Calculated properties

According to LDA, I_Te (site 3 of 5) in ordered Sb2Se0.5Te2.5 in Cm, monoclinic (substituted fraction x = 1/15) has a calculated energy gap between occupied and unoccupied states of 0.000 eV.
At the LDA level, a free-standing 2D crystal of ordered As2S1.5Te1.5 in Cm, monoclinic (1-layer) (remark: doubtful) shows a valence band maximum below the vacuum level of 6.08 eV.
At the LDA level, Zn_Pt (site 2 of 2) in D024 TiPt3 in P63/mmc, hexagonal (substituted fraction x = 1/24) shows a D(E) averaged from about 0.4 eV below to about 0.4 eV above E_F of 0.611 states/eV per atom.
At the HSEsol level, Ir3SeSTe4 in Cm, monoclinic shows a calculated band gap of 0.00 eV.
At the r2SCAN+D4+SOC level, a free-standing 2D crystal of InTe in R-3m, rhombohedral (2 layers thick) shows a valence band maximum below the vacuum level of 5.18 eV.
According to PBEsol, a film, in (100) orientation, of SrAl2Te4 (~12 Å thick, indexed on the ordered crystal's axes) has a valence band maximum below the vacuum level of 5.51 eV.
According to N12, Nb6WIr in Amm2, orthorhombic has a D(E) averaged from about 0.4 eV below to about 0.4 eV above E_F of 0.749 states/eV per atom.
According to HSE06, ordered Ba0.75Ca0.25S in Cmmm, orthorhombic has an average volume per atom of 30.4 Å3/atom.
According to rigid-ion Morse (force field), Al2Si2O7 in C2/m (remark: doubtful: it relaxed to a cell whose proportions differ from the given one's by over 8%; without LO-TO splitting) has a maximum zone-center phonon frequency (no LO-TO splitting) of 1079 cm⁻¹.
According to PET-OMat-S (machine-learned potential), ordered Cd0.4Zn0.6Se0.4Te0.6 in Cm, monoclinic has a bulk modulus B of 43 GPa.
At the LDA level, Cs substituting for Ba in cubic BaZrO3 in Pm-3m (1 in 8) (remark: doubtful: it includes the strain energy of another functional's geometry) shows an energy of substitution of 4.68 eV.
At the PBEsol level, MgCd3STe3 in P3m1 shows a hole effective mass m_h* harmonically averaged over directions of 0.229 mₑ, a G_H of 13.90 GPa, a Hill Young's modulus E_H of 37.60 GPa, a C11 of 62.46 GPa and a C12 of 34.87 GPa.
At the r2SCAN+D3(BJ)-ATM level, Nb3Te2Se4 in P1, triclinic shows a ΔH_f of -0.83 eV/atom.
According to LDA, As_Se⁰ in Y8As4PSe3 in R-3m, rhombohedral (32-atom supercell, elemental reference states) (remark: doubtful: it includes the strain energy of another functional's geometry) has a defect formation enthalpy ΔH_f of 0.64 eV.
At the r2SCAN+D4 level, a free-standing 2D crystal of As in P-3m1, trigonal (1-layer) shows a calculated band gap of 1.93 eV. Experimentally, bulk As (Cmce) has a band gap of 0.29 eV (quoted from a scanning tunnelling study).
At the r²SCAN level, Li2CaY3S6 in C2/m, monoclinic shows a D(E) averaged from about 0.4 eV below to about 0.4 eV above E_F of 0.227 states/eV per atom, a G_H of 40.10 GPa, a Hill Young's modulus E_H of 98.51 GPa, an energy relative to the composition-weighted average of CaYS2 and LiYS2 in their R-3m forms of -4.159 meV per atom, an isotropic Poisson ratio (VRH) of 0.228 and a longitudinal wave speed c_L in a polycrystal of 5.809 km/s.